DFT results

AgZnInSe3 [P1] / r2SCAN meta-GGA / lattice parameter a 4.155 angstrom / lattice parameter b 6.018 angstrom / cell length c 7.268 angstrom / density 5.550 g/cm³ / average distance from each atom to its closest neighbor 2.500 angstrom / average distance between In and its 4 nearest neighbours 2.608 angstrom
ScAl3N4 [R3m], +1.5% biaxial strain in the (0001) plane / r2SCAN meta-GGA / lattice parameter a 3.214 angstrom / cell length c 31.28 angstrom / density 3.240 g/cm³ / average distance from each atom to its closest neighbor 1.918 angstrom / shortest center-to-vertex distance in the Al coordination polyhedron 1.888 angstrom / longest center-to-vertex distance in the Al coordination polyhedron 1.950 angstrom
Y2LuAlO [P4/mmm], at 10 GPa / r2SCAN meta-GGA / lattice parameter a 4.590 angstrom / cell length c 4.432 angstrom / density 7.037 g/cm³ / average distance from each atom to its closest neighbor 2.443 angstrom / shortest center-to-vertex distance in the Lu coordination polyhedron 2.216 angstrom / longest center-to-vertex distance in the Lu coordination polyhedron 2.216 angstrom
Ag2SnSe3 [Imm2] / r2SCAN meta-GGA / lattice parameter a 4.247 angstrom / lattice parameter b 12.73 angstrom / cell length c 6.184 angstrom / density 5.676 g/cm³ / average distance from each atom to its closest neighbor 2.577 angstrom; vs observed: Ag2SnSe3 (cubic): density 7.05 g/cm³ (synthesized at 6.5 GPa and 1000 C, X-ray density)
Cs2ClBr [P4/mmm] / HSE06 hybrid DFT / lattice parameter a 5.096 angstrom / cell length c 7.208 angstrom / density 3.381 g/cm³ / average distance from each atom to its closest neighbor 3.604 angstrom
CdHg3ZnS5 [R3m] / r2SCAN meta-GGA / lattice parameter a 4.094 angstrom / cell length c 50.75 angstrom / density 6.357 g/cm³ / average distance from each atom to its closest neighbor 2.484 angstrom
Cs2Na2Mg4SbAs3 [I4mm], -3.6% biaxial strain in the (001) plane / r2SCAN meta-GGA / lattice parameter a 6.189 angstrom / cell length c 18.38 angstrom / density 3.564 g/cm³ / average distance from each atom to its closest neighbor 2.922 angstrom / shortest center-to-vertex distance in the Mg coordination polyhedron 2.638 angstrom / longest center-to-vertex distance in the Mg coordination polyhedron 3.299 angstrom
LaRuIn5 [P4/mmm] / r2SCAN meta-GGA / lattice parameter a 4.700 angstrom / cell length c 7.679 angstrom / density 7.969 g/cm³ / average distance from each atom to its closest neighbor 2.926 angstrom
CuAu-ordered GaAlAs2, at 4 GPa / r2SCAN meta-GGA / lattice parameter a 3.950 angstrom / cell length c 5.574 angstrom / density 4.707 g/cm³ / average distance from each atom to its closest neighbor 2.416 angstrom / shortest center-to-vertex distance in the Al coordination polyhedron 2.415 angstrom / longest center-to-vertex distance in the Al coordination polyhedron 2.415 angstrom
InSnGaF6 [P3] / rVV10 / lattice parameter a 5.795 angstrom / cell length c 5.025 angstrom / density 4.742 g/cm³ / average distance from each atom to its closest neighbor 2.051 angstrom
HfSbBi [P4/nmm] / r2SCAN meta-GGA / lattice parameter a 4.226 angstrom / cell length c 8.735 angstrom / density 10.84 g/cm³ / average distance from each atom to its closest neighbor 2.976 angstrom / average distance between Sb and its 5 nearest neighbours 3.087 angstrom
Ag2ZnSiO4 [Pc] / HSE06 hybrid DFT / lattice parameter a 5.467 angstrom / lattice parameter b 5.539 angstrom / cell length c 8.811 angstrom / density 5.873 g/cm³ / average distance from each atom to its closest neighbor 1.854 angstrom / β (conventional cell) 127.7 deg; vs observed: a = 5.42 Å (powder X-ray diffraction, on the paper's own axes)
GaAl3N3As [Pm] / r2SCAN meta-GGA / lattice parameter a 5.368 angstrom / lattice parameter b 3.322 angstrom / cell length c 5.894 angstrom / density 4.228 g/cm³ / average distance from each atom to its closest neighbor 1.963 angstrom / β (conventional cell) 90.69 deg
SrCuO2 [Cmcm], -1% biaxial strain in the (010) plane / r2SCAN meta-GGA / lattice parameter a 3.561 angstrom / lattice parameter b 16.23 angstrom / cell length c 3.892 angstrom / density 5.409 g/cm³ / average distance from each atom to its closest neighbor 2.045 angstrom / shortest center-to-vertex distance in the O coordination polyhedron 1.891 angstrom; vs observed: SrCuO2 (orthorhombic, zigzag Cu-O chains, Cmcm): a = 3.574, b = 16.332, c = 3.911 Å (powder X-ray diffraction, on the paper's own axes); unstrained SrCuO2 (Cmcm): density 5.32 g/cm³ (single crystal, X-ray density)
SnGe8Pb3 [Pmm2], at 0.5 GPa / DFT (PBEsol) / lattice parameter a 4.190 angstrom / lattice parameter b 4.284 angstrom / cell length c 18.55 angstrom / density 6.589 g/cm³ / average distance from each atom to its closest neighbor 2.570 angstrom / shortest center-to-vertex distance in the Ge coordination polyhedron 2.498 angstrom
In2Al2N3P [Cm], +1% uniaxial strain along [001] / r2SCAN meta-GGA / lattice parameter a 12.74 angstrom / lattice parameter b 3.494 angstrom / cell length c 6.099 angstrom / density 4.880 g/cm³ / average distance from each atom to its closest neighbor 2.022 angstrom / shortest center-to-vertex distance in the P coordination polyhedron 2.271 angstrom
LaAuSe2 [Pnnm], -4.5% biaxial strain in the (010) plane / HSE06 hybrid DFT / lattice parameter a 6.294 angstrom / lattice parameter b 8.039 angstrom / cell length c 4.406 angstrom / density 7.356 g/cm³ / average distance from each atom to its closest neighbor 2.577 angstrom / shortest center-to-vertex distance in the La coordination polyhedron 2.997 angstrom
BaTaNO2 [P4mm] / r2SCAN meta-GGA / lattice parameter a 4.056 angstrom / cell length c 4.334 angstrom / density 8.484 g/cm³ / average distance from each atom to its closest neighbor 2.123 angstrom / average distance between Ba and its 12 nearest neighbours 2.940 angstrom
disodium diselenide [P6_3/mmc] / HSE06 hybrid DFT / lattice parameter a 4.685 angstrom / cell length c 10.80 angstrom / density 3.299 g/cm³ / average distance from each atom to its closest neighbor 2.725 angstrom / ⟨dNN⟩ for Se 2.425 angstrom; vs observed: a = 4.685, c = 10.53 Å (Li2O2 type, X-ray diffraction), density 3.35 g/cm³ (Li2O2 type)
V6GeSi [Pm-3] / DFT (PBEsol) / lattice parameter a 4.676 angstrom / density 6.600 g/cm³ / average distance from each atom to its closest neighbor 2.356 angstrom
InAu2Bi [Pm], at 8 GPa / DFT (PBEsol) / lattice parameter a 3.812 angstrom / lattice parameter b 4.122 angstrom / cell length c 5.590 angstrom / density 14.38 g/cm³ / average distance from each atom to its closest neighbor 2.796 angstrom
YPd [Cmcm], +1.2% uniaxial strain along [010] / r2SCAN meta-GGA / lattice parameter a 3.720 angstrom / lattice parameter b 10.59 angstrom / cell length c 4.544 angstrom / density 7.250 g/cm³ / average distance from each atom to its closest neighbor 2.922 angstrom / shortest center-to-vertex distance in the Pd coordination polyhedron 2.904 angstrom
MgHf2O5 [Cmcm] / r2SCAN meta-GGA / lattice parameter a 3.952 angstrom / lattice parameter b 10.30 angstrom / cell length c 10.41 angstrom / density 7.233 g/cm³ / average distance from each atom to its closest neighbor 2.015 angstrom
HfPt2 [Fmmm] / r2SCAN meta-GGA / lattice parameter a 4.863 angstrom / lattice parameter b 4.866 angstrom / cell length c 8.707 angstrom / density 18.33 g/cm³ / average distance from each atom to its closest neighbor 2.787 angstrom / average distance between Hf and its 10 nearest neighbours 2.834 angstrom
Cd5Hg2S6Se [Imm2], -2% uniaxial strain along [100] / HSE06 hybrid DFT / lattice parameter a 4.112 angstrom / lattice parameter b 4.193 angstrom / cell length c 42.12 angstrom / density 5.646 g/cm³ / average distance from each atom to its closest neighbor 2.555 angstrom / shortest center-to-vertex distance in the Se coordination polyhedron 2.636 angstrom
LaLuCo2Si2 [Imma] / r2SCAN meta-GGA / lattice parameter a 5.437 angstrom / lattice parameter b 5.451 angstrom / density 7.295 g/cm³ / average distance from each atom to its closest neighbor 2.497 angstrom / shortest center-to-vertex distance in the La coordination polyhedron 3.002 angstrom / longest center-to-vertex distance in the La coordination polyhedron 3.956 angstrom
CsLiMgS2 [C2/m] / HSE06 hybrid DFT / lattice parameter a 13.38 angstrom / lattice parameter b 4.140 angstrom / cell length c 10.43 angstrom / density 3.012 g/cm³ / average distance from each atom to its closest neighbor 2.659 angstrom / β (conventional cell) 119.4 deg
In3Ga3SSe5 [Cm], +0.5% biaxial strain in the (001) plane / r2SCAN+D3(BJ) / lattice parameter a 16.87 angstrom / lattice parameter b 3.865 angstrom / cell length c 12.05 angstrom / density 5.047 g/cm³ / average distance from each atom to its closest neighbor 2.489 angstrom / shortest center-to-vertex distance in the S coordination polyhedron 2.360 angstrom
kesterite copper zinc tin sulphide, +3% uniaxial strain along [001] / HSE06 hybrid DFT / lattice parameter a 5.392 angstrom / cell length c 11.20 angstrom / density 4.481 g/cm³ / average distance from each atom to its closest neighbor 2.352 angstrom / shortest center-to-vertex distance in the Cu coordination polyhedron 2.338 angstrom / longest center-to-vertex distance in the Cu coordination polyhedron 2.341 angstrom; vs observed: unstrained Cu2ZnSnS4 (tetragonal, I-4): a = 5.436 Å, density 4.49 g/cm³ (directly measured density)
Ru2Al3 [I4/mmm], -3% biaxial strain in the (110) plane / r2SCAN meta-GGA / lattice parameter a 3.060 angstrom / cell length c 13.84 angstrom / density 7.262 g/cm³ / average distance from each atom to its closest neighbor 2.471 angstrom / shortest center-to-vertex distance in the Ru coordination polyhedron 2.446 angstrom / longest center-to-vertex distance in the Ru coordination polyhedron 3.060 angstrom
Zr8AlIn [P4/m] / r2SCAN meta-GGA / lattice parameter a 7.252 angstrom / cell length c 4.227 angstrom / density 6.509 g/cm³ / average distance from each atom to its closest neighbor 3.059 angstrom
TaIr5 [Cmmm], -0.75% biaxial strain in the (001) plane / r2SCAN meta-GGA / lattice parameter a 3.854 angstrom / lattice parameter b 11.56 angstrom / cell length c 3.915 angstrom / density 21.75 g/cm³ / average distance from each atom to its closest neighbor 2.693 angstrom / shortest center-to-vertex distance in the Ta coordination polyhedron 2.688 angstrom